compound & symmetry & case & method & remark & largest spin moment on one atom [μB] & expt. \\
\hline
tetragonal europium hydride chloride (EuHCl) & P4/nmm & +1% uniaxial deformation along [110] & PBEsol+U & - & 6.778 & - \\
rhombohedral FeIn2O6Sn & R3 & - & r²SCAN & - & 3.655 & - \\
monoclinic Au4V & C2/m & +2.4% shear deformation between [010] and [100] & r²SCAN & doubtful: the result may have an error that comes from the set-up or the analysis & 2.432 & unstrained Au4V (I4/m): ordered moment = 1 μB (for V, pulsed-field magnetization) \\
rhombohedral BaF6V & R-3 & - & HSE & - & 0.955 & - \\